DFT results

O12 P4 W1 (C2/m, monoclinic) / HSE06 hybrid DFT / largest sphere-integrated W moment magnitude: 0.93 μ_B
TaS2 (R-3m) / r²SCAN+rVV10 (remark: metallic, and in good metals electrons carry most of the heat) / ratio of bulk to shear moduli (K/G): 1.66 / longitudinal speed of sound: 3.54 km s⁻¹ / transverse elastic wave velocity vt: 2.05 km s⁻¹ / Debye sound velocity vD: 2.27 km s⁻¹ / T_Debye: 251 K / minimal lattice thermal conductivity (k_min): 0.58 W m-1 K-1; vs lab value: TaS2 (2H, CDW state, P63/mmc): Debye temperature = 249 K (single crystal, calorimetric, low-temperature specific heat)
Ni9 Sb2 Si1 (P4/mmm, tetragonal) / r2SCAN meta-GGA / intensity reflection coefficient at 450 nm: 50 % / intensity reflection coefficient at 550 nm: 61 % / intensity reflection coefficient at 633 nm: 67 % / intensity reflection coefficient at 650 nm: 68 %
Hf6 W1 Zn5 (Cmmm, orthorhombic) / r2SCAN meta-GGA / N(EF) including spin-orbit coupling: 0.64 per eV per atom / cohesive energy including spin-orbit coupling: 4.47 eV/atom
Ge1 Ni9 Zr2 (P4/mmm, tetragonal) / r2SCAN meta-GGA / average QTAIM atomic volume of Zr: 11.9 Å^3 / average QTAIM atomic volume of Ni: 12.2 Å^3 / average QTAIM atomic volume of Ge: 12.7 Å^3
Ac3 Co2 Na1 O9 (P321, trigonal) / r²SCAN+U / formation energy: -2.52 eV/atom
Cu1 In1 Y2 (Fm3̄m, cubic) / r2SCAN meta-GGA / imaginary dielectric function ε2 (interband only) at 0.5 eV: 38 / imaginary dielectric function ε2 (interband only) at 0.75 eV: 46 / imaginary dielectric function ε2 (interband only) at 1 eV: 18 / imaginary dielectric function ε2 (interband only) at 1.25 eV: 21 / imaginary dielectric function ε2 (interband only) at 1.5 eV: 20 / imaginary dielectric function ε2 (interband only) at 2 eV: 15
Ge1 In1 La1 (P3m1, trigonal) / HSE06 hybrid DFT / calculated Eg (with SOC): 0.00 eV